First-principles data

Within PBEsol, a (001)-oriented surface of MgZn2 (C2/c) (thickness t = 7.2 Å) is found to have a density of states within about 0.2 eV of the Fermi energy of 0.315 states/eV per atom. Neutral antisite molybdenum on the tungsten sublattice (Mo_{W}) (site 3 of 3) in W4Mo2C3 (Cm) (27 atoms per supercell, pure elements as reference) was studied in PBEsol, where its E_f equals -0.14 eV. Within M06-2X, Se substituting for Cl in Cs2NaUCl6 (Fm-3m) (16.7% Se) (remark: doubtful) is found to have a calculated largest Eg near the Fermi energy of 5.314 eV. Within N12, a neutral W vacancy in WCrB (Immm) (30-atom cell) is found to have a density of states within about 0.4 eV of the Fermi energy of 0.576 states/eV per atom. Within vdW-DF-cx, tin replacing bismuth (Sn_{Bi}) (site 1 of 2) in BiO2 (Pnna) (sublattice concentration 1/16) (remark: doubtful: it includes the strain energy of another functional's geometry) is found to have a substitution energy E_sub of -0.15 eV. Within PBEsol, Co6CuAg2Al6 (Fmmm) is found to have a density of 6.947 g cm⁻³, an average distance from each atom to its closest neighbor of 2.483 Å, an a-axis lattice constant of 3.972 Å, a b of 11.92 Å, a unit-cell edge length c of 16.05 Å and a mean nearest-neighbour (NN) distance of copper for a coordination number of 14 of 2.832 Å. A (110)-oriented surface of thortveitite-type Co2P2O7 (thickness t = 5.0 Å) was studied in HSE12 (remark: doubtful: it includes the strain energy of another functional's geometry), where its γ_surf equals 0.51 J m⁻². L10 NiPt (P4/mmm) was studied in v2-sregTM, where its density of states within about 0.4 eV of the Fermi energy equals 1.187 states/eV per atom, its spin polarisation near the Fermi level equals -45.05 % and its maximum spin magnetic moment on a single atom equals 0.810 μ_B. In experiments on Ni0.5Pt0.5 (alloy, Fm-3m), the ordered moment is 0.28 μB (for Ni, magnetic diffuse neutron scattering).